Within evGW0@r²SCAN, ordered Tl2Cd0.5Hg0.5SiSe4 [#111] is found to have a calculated smallest direct gap of 1.753 eV and a median energy of the optical transitions of 5.263 eV. C3H6N6O5 [P21/c] (at 6 GPa) was studied in rVV10, where its calculated smallest direct gap equals 1.594 eV. trigonal GeSb$_4$Se$_7$ [P$\bar{3}$m1, #164] was studied in hybrid DFT (HSE06), where its calculated smallest direct gap equals 0.370 eV. high quartz (silica) (+2.4% strain applied along the [0001] axis) was studied in GW (G0W0 from PBE), where its calculated smallest direct gap equals 8.816 eV. Experiment gives unstrained SiO2 (P42/mnm) an optical gap of 8.75 eV (single crystal, 290 K, optical absorption threshold). Within r²SCAN0, tetragonal bismuth oxyselenide [I4/mmm, #139] is found to have a calculated smallest direct gap of 3.163 eV. LuSiNO2 [Imma] was studied in LAK, where its calculated smallest direct gap equals 2.971 eV. orthorhombic carbon ditelluride [Pnma, #62] was studied in HSE06+D3(BJ), where its calculated smallest direct gap equals 1.530 eV and its hole mass (harmonic mean over directions) equals 0.588 m_e. rhombohedral Bi$_6$O$_8$S [R$\bar{3}$, #148] (pressurized to 10 GPa) was studied in DFT-PBEsol, where its calculated smallest direct gap equals 1.833 eV. rutile tin dioxide [P4$_2$/mnm, #136] (under biaxial strain of +1.5% in the (100) plane) was studied in hybrid DFT (HSE06), where its calculated smallest direct gap equals 2.744 eV, its hole mass (harmonic mean over directions) equals 1.431 m_e, its energy relative to the unstrained cell equals 5.059 meV/atom and its mean in-plane stress, positive in tension equals 4.449 GPa. In experiments on unstrained SnO2 (tetragonal, P42/mnm), the band gap is 3.6 eV. tetragonal zirconium diselenide [P4/nmm, #129] was studied in hybrid DFT (HSE06) (remark: doubtful), where its calculated smallest direct gap equals 1.322 eV. Measurements on ZrSe2 (P-3m1) find a smallest direct gap of 1.61 eV. Within hybrid DFT (HSE06), In3GaAs2Sb2 [Pmm2] (+3% biaxial strain in the (001) plane) (remark: doubtful: the gap is so narrow that the bands may be crossed or inverted) is found to have a calculated smallest direct gap of 0.165 eV. NiBaO2 [#63] was studied in hybrid DFT (HSE06), where its calculated smallest direct gap equals 2.922 eV and its hole mass (harmonic mean over directions) equals 1.605 m_e. Within DFT (LDA), rhombohedral AgYO$_2$ [R$\bar{3}$m, #166] is found to have a calculated smallest direct gap of 3.035 eV. rhombohedral ScNaO$_2$ [R$\bar{3}$m, #166] was studied in DFT-PBEsol, where its calculated smallest direct gap equals 1.896 eV. Within TASK, monoclinic cadmium metaniobate [C2/m, #12] (under biaxial strain of -3.6% in the (001) plane) is found to have a calculated smallest direct gap of 4.340 eV. Within CAM-B3LYP, monoclinic As$_2$SO$_5$ [Cm, #8] (pressurized to 5 GPa) is found to have a calculated smallest direct gap of 7.219 eV. orthorhombic Hg$_3$PbSeTe$_3$ [Pmm2, #25] was studied in HLE17, where its calculated smallest direct gap equals 1.122 eV. tetragonal ZrAg$_4$Te$_4$ [I$\bar{4}$2m, #121] was studied in DFT-PBEsol, where its calculated smallest direct gap equals 1.613 eV. orthorhombic Al$_4$Se$_4$TeS [Pmm2, #25] (under biaxial strain of +1.5% in the (100) plane) was studied in M05-2X, where its calculated smallest direct gap equals 5.637 eV. Within HSE06+D3(BJ), triclinic C$_{10}$H$_5$ClO$_3$ [P$\bar{1}$, #2] (pressurized to 4 GPa) is found to have a calculated smallest direct gap of 3.824 eV. monoclinic InSc$_3$Li$_4$Te$_8$ [C2/m, #12] was studied in HISS+SOC, where its calculated smallest direct gap equals 0.468 eV and its hole mass (harmonic mean over directions) equals 0.239 m_e. tetragonal ZrAg$_2$MgSe$_4$ [I$\bar{4}$, #82] (under biaxial strain of +2.4% in the (001) plane) was studied in hybrid DFT (HSE06), where its calculated smallest direct gap equals 3.034 eV, its hole mass (harmonic mean over directions) equals 1.060 m_e, its energy relative to the unstrained cell equals 3.244 meV/atom and its mean in-plane stress, positive in tension equals 0.774 GPa. Within hybrid DFT (HSE06), MgCdS2 [P4/mmm] (on the lattice of MgCdSe2) is found to have a calculated smallest direct gap of 1.957 eV, a shear modulus (Hill average) of 25.57 GPa, a Young's modulus (Hill average) of 63.82 GPa, an elastic constant C11 of 87.41 GPa, an elastic constant C12 of 5.68 GPa and an elastic constant C13 of 33.58 GPa. Mg2PN3 [Cmc21] (+1.5% uniaxial strain along [001], other dimensions held) was studied in WC, where its calculated smallest direct gap equals 4.370 eV. Ba3Mg2Cu2Bi4 [P-3m1] (+2% biaxial strain in the (0001) plane) was studied in B1WC (remark: doubtful: the run may have ended in a false, metastable or unconverged electronic or spin state), where its calculated smallest direct gap equals 0.302 eV. hexagonal yttrium fluoroselenide [P6$_3$/mmc, #194] was studied in DFT-PBEsol, where its calculated smallest direct gap equals 2.488 eV. Bi2SbGaS6 [R3m] was studied in DFT (LDA), where its calculated smallest direct gap equals 0.380 eV. monoclinic silicon monotelluride [C2, #5] (+0.5% strain applied along the [100] axis) was studied in HISS, where its calculated smallest direct gap equals 1.295 eV. ilmenite-type VCuO$_3$ [R$\bar{3}$, #148] (+3% strain applied along the [0001] axis) was studied in r²SCANh, where its calculated smallest direct gap equals 1.336 eV. triclinic ScAu$_5$S$_4$ [P$\bar{1}$, #2] (at the lattice parameters of Au$_5$AsS$_4$) was studied in hybrid DFT (HSE06), where its calculated smallest direct gap equals 1.010 eV. A sheet of C3NH5I (on the lattice of C3NH5Br) was studied in DFT (r2SCAN), where its calculated smallest direct gap equals 3.941 eV. Within N12-SX, Ag4AlGa3Se8 [C2] (on the lattice of Ag4AlGa3S8) (remark: doubtful: the cells may differ in a second way, such as a distortion that only some of them made, so their differences needn't come from the stated change) is found to have a calculated smallest direct gap of 2.078 eV.